Simulation summary

PBE run on FeMo2 in Fmmm finished: volume = 14.4 Å³ per atom
PBEsol run on HgZnSeTe in R3m finished: volume = 28.4 Å³ per atom
LDA run on Ni3PdSn4 in Pm finished: volume = 16.6 Å³ per atom
PBEsol run on HfGe2SiO8 in Pm, -0.8% biaxial strain in the (001) plane finished: volume = 9.7 Å³ per atom
PBEsol+D3(BJ)-ATM run on ordered AlP0.5As0.5 in P3m1 finished: volume = 21.1 Å³ per atom
PET-OMat-S (machine-learned potential) run on AgCl6Cs2Gd in Fm-3m finished: volume = 32.4 Å³ per atom
PET-OMat-S (machine-learned potential) run on Ge2SbPO in Cm, -2.25% biaxial strain in the (100) plane finished: volume = 23.0 Å³ per atom
EAM (force field) run on Al2CoCu in P4/mmm, P = 10 GPa finished: volume = 12.4 Å³ per atom
MACE-MPA-0 (machine-learned potential) run on Ag2In in Cm, ε_biax = +2.4% in the (001) plane (remark: doubtful) finished: volume = 19.4 Å³ per atom
PW91 run on BaPbAsI in Pmm2 finished: volume = 51.0 Å³ per atom
PET-OMat-S (machine-learned potential) run on La2NiO4 in Fmmm finished: volume = 13.7 Å³ per atom; vs experiment: La2NiO4 (Cmce): volume 13.47 Å³/atom (diffraction)
SevenNet-0 (machine-learned potential) run on L10 GaTi in P4/mmm, ε_biax = +1.6% in the (001) plane finished: volume = 15.9 Å³ per atom